compound; symmetry; case; method; remark; result; lab value
SmInS₃; Pnma, orthorhombic; -; hybrid DFT (HSE06); 4f levels left out; calculated band gap Eg 1.67 eV; -
SrTh₃As₄; Pmmm, orthorhombic; -; r2SCAN+rVV10; -; bulk modulus B0 89 GPa; -
Cs₂HgIBr₃; P2₁/m, monoclinic; -; the Bethe-Salpeter equation (on r2SCAN's bands); -; "BSE binding energy of the lowest singlet exciton 1.049 eV; E(first bright exciton) − E(S1) 0.000 meV; energy difference ΔE between the first non-dark singlet state and the lowest singlet state 0.000 meV; total oscillator strength per unit volume of the lowest-energy bright exciton 0.18 per nm³; polarization-maximized oscillator strength of the lowest bright excitonic transition 0.5 per nm³; E(S1) − E(T1) 469.5 meV"; -
Tm₄Ge₃Si; Pmm2, orthorhombic; -; DFT (r2SCAN); 4f moments left out; total magnetic moment per atom 0.00 Bohr magnetons per atom; -
ErWB4; Pbam; -; DFT (r2SCAN); -; formation enthalpy -0.66 eV/atom; -
Co₂TaAl; Fm-3m, cubic; -; DFT (r2SCAN); -; atomic volume 12.9 Å³ per atom; -
Na₂Ba₂Mg₁₅; R-3m, rhombohedral; (02-21)-oriented surface; r2SCAN+rVV10; -; surface energy γ 0.75 J m⁻²; -
NbRh; Pmma, orthorhombic; -; DFT (r2SCAN); -; atomic volume 15.6 Å³ per atom; NbRh (P4/mmm): volume 15.38 Å³/atom (diffraction)